With LDA, we obtain for CoIrNi2Si2 (space group P4mm, tetragonal) (in the IrPdNi2Si2 lattice) a density of electronic states g(E) within roughly 0.2 eV on either side of the Fermi level of 1.027 states/eV per atom, a near-EF spin polarization of -45.09 % and a largest local magnetic moment (spin contribution) of 0.605 μB.
Calculations on AgNi4Zr (space group F-43m, cubic) (+2.4% biaxial strain parallel to (001)) with PBEsol yield a basal-plane ρe-ph at 300 K of 14.88 μΩ·cm, a phonon-limited resistivity along the c axis at 300 K of 13.64 μΩ·cm, an electron-phonon coupling constant λ of 0.144 and a conduction-electron mean free path at 300 K of 9.034 nm.
Calculations on CoIrMgZr (space group F-43m, cubic) with HISS yield a density of electronic states g(E) within roughly 0.2 eV on either side of the Fermi level of 0.049 states/eV per atom.
Calculations on Lu2NbSe8Ta (space group P2, monoclinic) with PET-MAD-S 1.6 (machine-learned potential) yield an atomic volume of 24.4 A^3/atom.
With vdW-DF, we obtain for Cs2I6Po (space group I4/m, tetragonal) an electron effective mass of 0.41 m0.
With LDA, we obtain for Mg2N4TiZr (space group P2/m, monoclinic) a directional harmonic mean hole mass ⟨1/mh*⟩⁻¹ of 0.434 m0.
Experiment gives unstrained O4Sr2V (tetragonal K2NiF4-type, I4/mmm) a = 3.835, c = 12.565 Å (ceramic, powder diffraction). With r2SCAN, we obtain for α-O4Sr2V (space group I4/mmm, tetragonal) (+1.6% biaxial strain parallel to (100)) a c of 12.91 Å, a ρ_calc of 5.156 g/cc, a mean NN distance of 2.117 Å, a shortest Sr–neighbor distance in the first coordination shell of 2.546 Å, a longest Sr–X distance (X = first-shell neighbor) of 2.699 Å and a strain along the (100) plane normal of -0.991 %.
Calculations on As4Ba3Pd (space group Immm, orthorhombic) with HSE06 yield a lowest optical-branch frequency at the BZ center (negative for an imaginary mode) of 53.75 cm^-1.
Calculations on zirconium(IV) nitride (Zr3N4) (space group R-3m, rhombohedral) with PBEsol on HSE06 bands with spin–orbit coupling yield an electron mobility (⊥ c, 300 K) of 43.76 cm²/Vs, a μe along c at 300 K of 38.00 cm²/Vs, a μp at 300 K (isotropic average) of 211.2 cm²/Vs, a μh in the basal plane at 300 K of 204.8 cm²/Vs and a hole mobility along the c axis at 300 K of 224.1 cm²/Vs.
With PET-MAD-S 1.6+D3(BJ) (machine-learned potential), we obtain for GeKMg3P4Rb (space group P2, monoclinic) (uniaxially strained by +1.2% along [001]) (remark: without LO-TO splitting) an ω_max(Γ) of 388 cm^-1.
With PET-MAD-S 1.6 (machine-learned potential), we obtain for InN2Sc (space group I4_1/amd, tetragonal) (external pressure of 5 GPa) an orientation-averaged phonon thermal conductivity at 300 K of 17.97 W/(m·K), a phonon thermal conductivity κph in the plane normal to c at 300 K of 18.36 W/(m·K), a κL,c(300 K) of 17.18 W/(m·K) and a direction-averaged lattice contribution to the thermal conductivity at 300 K with every element isotopically pure of 17.98 W/(m·K).
With HSEsol, we obtain for Hf2Mo3Pt (space group R-3m, rhombohedral) a density of electronic states g(E) within roughly 0.2 eV on either side of the Fermi level of 0.676 states/eV per atom.